Computed values

TiO2(B), under +2.25% shear between [001] and [010] by HSE06+BSE -> exciton binding energy (lowest direct state) 0.537 eV, lowest bright exciton energy 4.027 eV, BSE refractive index at 589 nm 2.455; vs experiment: unstrained TiO2 (anatase, I41/amd): refractive index = 2.6 (at 589 nm, natural mineral); unstrained TiO2 (rutile, P42/mnm): exciton binding energy = 0.004 eV (1.6 K, approximate, 1s exciton peak below main edge, wavelength-modulated optical absorption)
CH4 (space group I-43m), at 0.5 GPa by HSE06+BSE -> exciton binding energy (lowest direct state) 1.814 eV, lowest bright exciton energy 7.778 eV, BSE refractive index at 589 nm 1.555
CaSiTeO6 (space group P-6c2) by HSE06+BSE -> exciton binding energy (lowest direct state) 1.200 eV, lowest bright exciton energy 4.746 eV, BSE refractive index at 589 nm 1.890
monoclinic AlNbO4 (space group C2/m), uniaxial ε_[010] = +3%, ε⊥ = 0 by HSE06+BSE -> exciton binding energy (lowest direct state) 1.131 eV, lowest bright exciton energy 4.303 eV, BSE refractive index at 589 nm 2.094
lime (CaO), (111)-plane biaxial strain: +1.6%, cell clamped out of plane by HSE06+BSE -> exciton binding energy (lowest direct state) 0.499 eV, lowest bright exciton energy 5.108 eV, BSE refractive index at 589 nm 2.043; vs experiment: unstrained CaO (Fm-3m): refractive index = 1.837 (at 600 nm)
Cs2KCuF6 double perovskite by G0W0+BSE -> exciton binding energy (lowest direct state) 4.912 eV, lowest bright exciton energy 4.691 eV
ordered SrTa0.5Nb0.5F7 (space group Pm), under biaxial strain of +1.5% in the (001) plane by HSE06+BSE -> exciton binding energy (lowest direct state) 3.104 eV, BSE refractive index at 589 nm 1.625
SrCaNBr (space group P63mc) by G0W0+BSE -> exciton binding energy (lowest direct state) 0.643 eV, lowest bright exciton energy 3.260 eV, BSE refractive index at 589 nm 2.237
BeO (space group P42/mnm), at 2.5 GPa by HSE06+BSE -> exciton binding energy (lowest direct state) 0.744 eV, BSE refractive index at 589 nm 1.755; vs experiment: BeO (hexagonal, P63mc) at ambient pressure: refractive index = 1.719 (293 K); BeO (wurtzite, P63mc) at ambient pressure: exciton binding energy = 175 meV
AlVO4 (space group F-43m), under biaxial strain of -2% in the (001) plane by HSE06+BSE -> exciton binding energy (lowest direct state) 2.826 eV, lowest bright exciton energy 2.875 eV
double perovskite Ba2ScNbO6 by HSE06+BSE -> exciton binding energy (lowest direct state) 0.518 eV, BSE refractive index at 589 nm 2.330
Ca3Nb2O8 (space group R-3m) by G0W0+BSE -> exciton binding energy (lowest direct state) 0.806 eV, lowest bright exciton energy 5.536 eV, BSE refractive index at 589 nm 1.952
CO2 (space group C2221) by HSE06+BSE -> exciton binding energy (lowest direct state) 1.652 eV, lowest bright exciton energy 7.625 eV, BSE refractive index at 589 nm 1.800; vs experiment: CO2 (solid, Pa-3): refractive index = 1.41 (at 589 nm)
YScO4 (space group Cm) by HSE06+BSE -> exciton binding energy (lowest direct state) 1.201 eV, lowest bright exciton energy 4.269 eV, BSE refractive index at 589 nm 2.120
Rb3WO3F3 (space group R3), under +1.5% shear between [1-100] and [11-20] by HSE06+BSE -> exciton binding energy (lowest direct state) 3.292 eV, lowest bright exciton energy 4.321 eV, BSE refractive index at 589 nm 1.675
BaZrAsPO8 (space group Cm), (001)-plane biaxial strain: -2.4%, cell clamped out of plane by HSE06+BSE -> exciton binding energy (lowest direct state) 1.193 eV, lowest bright exciton energy 4.902 eV, BSE refractive index at 589 nm 1.854
CaGa2TiO6 (space group R3) by G0W0+BSE -> exciton binding energy (lowest direct state) 0.972 eV, lowest bright exciton energy 4.856 eV, BSE refractive index at 589 nm 2.133
SrZrP2O8 (space group C2/m) by HSE06+BSE -> exciton binding energy (lowest direct state) 1.197 eV, lowest bright exciton energy 4.825 eV, BSE refractive index at 589 nm 1.816
Li6NBr3 (space group P-3m1), on the lattice of Li6NCl3 by HSE06+BSE -> exciton binding energy (lowest direct state) 0.588 eV, lowest bright exciton energy 3.138 eV, BSE refractive index at 589 nm 2.151
monoclinic wolframite ScNbO4 by G0W0+BSE -> exciton binding energy (lowest direct state) 0.652 eV, lowest bright exciton energy 4.768 eV, BSE refractive index at 589 nm 2.328
BeH2 (space group I-42d), -3.6% uniaxial strain along [100], other dimensions held by G0W0+BSE -> exciton binding energy (lowest direct state) 0.844 eV, lowest bright exciton energy 7.931 eV, BSE refractive index at 589 nm 1.815; vs experiment: unstrained BeH2 (phase not stated): refractive index = 1.648 (at 589 nm)
NaGaSiO4 (space group I-4) by HSE06+BSE -> exciton binding energy (lowest direct state) 1.175 eV, lowest bright exciton energy 5.101 eV, BSE refractive index at 589 nm 1.656
double perovskite Sr2AlNbO6 by G0W0+BSE -> exciton binding energy (lowest direct state) 0.959 eV, reflectivity at 589 nm 11.72 %, RI at 589 nm 2.041
SrCO3 (space group R32) by HSE06+BSE -> exciton binding energy (lowest direct state) 2.733 eV, lowest bright exciton energy 5.503 eV, BSE refractive index at 589 nm 1.706; vs experiment: SrCO3 (aragonite type, Pnma): refractive index = 1.62 (average over the principal directions)
Na2SiSeO6 (space group R3), (11-20)-plane biaxial strain: +2.25%, cell clamped out of plane by G0W0+BSE -> exciton binding energy (lowest direct state) 1.512 eV, lowest bright exciton energy 4.943 eV, BSE refractive index at 589 nm 1.812
tetragonal CHN (space group I4mm), at 3 GPa by HSE06+BSE -> exciton binding energy (lowest direct state) 3.142 eV, lowest bright exciton energy 5.866 eV, BSE refractive index at 589 nm 1.740
LiHClBr (space group Cm) by HSE06+BSE -> exciton binding energy (lowest direct state) 0.983 eV, lowest bright exciton energy 5.254 eV, BSE refractive index at 589 nm 1.811
Ca3Hf2ZrO9 (space group Cmmm) by HSE06+BSE -> exciton binding energy (lowest direct state) 0.512 eV, BSE refractive index at 589 nm 2.123
CdPbF6 (space group R-3), at the lattice parameters of CdRhF6 by HSE06+BSE -> exciton binding energy (lowest direct state) 1.112 eV, lowest bright exciton energy 3.696 eV, BSE refractive index at 589 nm 1.723
SrSc2TiO6 (space group P-3m1), at the lattice parameters of SrSc2HfO6 by HSE06+BSE -> exciton binding energy (lowest direct state) 0.628 eV, lowest bright exciton energy 2.727 eV, BSE refractive index at 589 nm 2.393
RbSbF6 (space group Fm-3m), at the lattice parameters of CsSbF6 by HSE06+BSE -> exciton binding energy (lowest direct state) 4.775 eV, lowest bright exciton energy 4.080 eV, BSE refractive index at 589 nm 1.323
Li2TiF6 (space group P-31m), at the lattice parameters of Li2HfF6 by G0W0+BSE -> exciton binding energy (lowest direct state) 3.420 eV, lowest bright exciton energy 7.010 eV, BSE refractive index at 589 nm 1.540